DFT results

Task: estimate the HSE06 result for half-Heusler NbRuSb.
Answer: theoretical smallest direct gap 2.32 eV, theoretical band-gap energy (incl. SOC) 0.99 eV, mass per unit volume 9.13 g cm⁻³ and E_hull (compound itself excluded from the hull) -222 meV per atom

Q: What does DD-r2SCANH with spin-orbit coupling give for ordered Sb2Se1.5S1.5 in P2_1/m?
A: The theoretical band-gap energy is 1.5 eV.
When Sb2Se1.5S1.5 (alloy, Pnma) is measured, the band gap is 1.33 eV (nanostructure, optical absorption).